Crystal & Space group & Case & Method & Remark & Result & measured \\
\hline
Au$_{2}$TbLa$_{2}$As$_{4}$ & #12 & - & r2SCAN, harmonic & - & r2SCAN wavenumber of the lowest Γ-point optical phonon (negative when imaginary) 24 1/cm; max. phonon frequency at q = 0 (r2SCAN, without NAC) 192 1/cm; softest cell-doubling zone-boundary phonon in r2SCAN (imaginary frequencies given as negative) -9 1/cm; softest unstable phonon frequency calculated with the r2SCAN functional (negative, or 0 if there is none) -9 1/cm; r²SCAN maximum phonon frequency ω$_{max}$ 217 1/cm & - \\
K$_{2}$N$_{2}$O$_{5}$ & #31 & - & r²SCAN & - & net magnetization 0.00 μB per atom & - \\
Ti$_{9}$N$_{7}$ & #12 & - & r²SCAN & - & mean atomic volume 10.6 Å³/atom & - \\
ZnBe$_{2}$ & #227 & - & r²SCAN & - & net magnetization 0.00 μB per atom & - \\
Al$_{2}$Ni$_{8}$Si & #65 & - & r²SCAN & the magnetic order is undecided & net magnetization 0.12 μB per atom & - \\
Th3Pt4 & R-3 & (41-50) surface & r²SCAN & - & surface formation energy 1.29 J/m2 & - \\
LaAcN2 & Pmm2 & - & r2SCAN+rVV10 & - & mean atomic volume 19.9 Å³/atom & - \\
Pr2SeS2 & Pnma & start: r²SCAN, carriers: electrons & G0W0@r2SCAN, with spin-orbit coupling where it matters, at 300 K & without spin-orbit coupling & conduction-band density of states mass from G₀W₀ 0.38 m_0 & - \\
TaSbO$_{5}$ & #9 & - & r²SCAN & - & incompressibility 143 GPa & - \\
CaCs$_{2}$P$_{2}$S$_{6}$ & #14 & - & r2SCAN+rVV10 & - & density 2.94 g/cm3; energy above the lowest-energy combination of other phases -19 meV per atom; cohesive energy E$_{c}$ 3.90 eV/atom & - \\
TiO$_{2}$ & #63 & - & HSE & - & theoretical VBM–CBM gap 3.89 eV & TiO2 (anatase, I41/amd): band gap 3.2 eV \\
Al3VO6 & R-3 & - & r2SCAN+U, Reuss's bound at 300 K & - & bulk modulus at 300 K (Reuss average, r2SCAN+U) 238.6 GPa & - \\
Cr$_{2}$V & #139 & (110) slab & r²SCAN & - & work function Φ 4.56 eV & - \\
InAgSeS & #5 & - & r2SCAN+rVV10 & - & density 5.40 g/cm3; cohesive energy E$_{c}$ 3.42 eV/atom & - \\
Sc$_{4}$O$_{6}$H$_{2}$S & #166 & - & vdW-DF-cx & - & net magnetization 0.00 μB per atom & - \\
Mo$_{4}$W$_{2}$LiNa$_{3}$Se$_{8}$ & #2 & - & r²SCAN & - & mean atomic volume 20.2 Å³/atom & - \\
SnSbSe$_{2}$S$_{2}$ & #164 & - & r2SCAN+rVV10 & - & density 5.13 g/cm3; energy above the lowest-energy combination of other phases 46 meV per atom; cohesive energy E$_{c}$ 3.31 eV/atom; DOS at the Fermi level 0.30 per eV per atom & - \\
Li4CaW3O12 & P2/c & - & r²SCAN & - & density 6.11 g/cm3; energy above the lowest-energy combination of other phases 13 meV per atom; cohesive energy E$_{c}$ 5.86 eV/atom & - \\
SnAl$_{6}$Pb$_{2}$Si$_{6}$O$_{24}$ & #147 & - & r²SCAN & - & energy above the lowest-energy combination of other phases 21 meV per atom & - \\
K3SiH3S2 & I4cm & - & HSEsol & - & net magnetization 0.00 μB per atom & - \\
Mn$_{2}$EuAsN & #63 & - & r²SCAN & - & density 7.14 g/cm3; energy above the lowest-energy combination of other phases -23 meV per atom; cohesive energy E$_{c}$ 4.18 eV/atom; DOS at the Fermi level 0.22 per eV per atom & - \\
Be$_{2}$SiO$_{4}$ & #122 & - & r²SCAN & - & mean atomic volume 8.1 Å³/atom & Be2SiO4 (R-3): volume 8.82 Å³/atom (diffraction) \\
Hf$_{5}$ScN$_{5}$ & #12 & - & r²SCAN & - & formation energy per atom -1.82 eV/atom & - \\
In$_{3}$TlGe$_{4}$O$_{14}$ & #166 & - & HSE & - & theoretical lowest direct bandgap 2.55 eV; theoretical E$_{g}$ (with SOC) 2.48 eV & - \\
V$_{4}$Ti$_{19}$O$_{48}$ & #12 & - & r2SCAN+U & - & incompressibility 199 GPa & - \\
thortveitite (Sc2Si2O7) & C2/m & (110) surface, slab: large & the study of adsorption in HSE06+D4 (starting from r2SCAN's structures) & - & adsorption energy E$_{ads}$ of OH calculated using HSE06 with the D4 dispersion correction 1.96 eV & - \\
Pd$_{6}$WTi & #194 & (10-10) slab & r²SCAN & - & surface formation energy 1.80 J/m2 & - \\
AlLaN$_{2}$ & #152 & - & r2SCAN+rVV10 & - & incompressibility 153 GPa & - \\
HgMn3O7 & P-1 & - & r2SCAN+U & - & incompressibility 96 GPa & - \\
GaMn$_{3}$B & #221 & - & r²SCAN & - & formation energy per atom -0.14 eV/atom & - \\
Sr$_{2}$CaSO$_{4}$F$_{4}$ & #51 & (021) slab & r²SCAN & - & valence band maximum below the vacuum level 6.41 eV & - \\
Hg$_{3}$Rh$_{5}$Fe$_{2}$Mn$_{2}$ & #67 & - & r²SCAN & - & density 11.48 g/cm3; energy above the lowest-energy combination of other phases 53 meV per atom; cohesive energy E$_{c}$ 3.91 eV/atom; DOS at the Fermi level 0.44 per eV per atom & - \\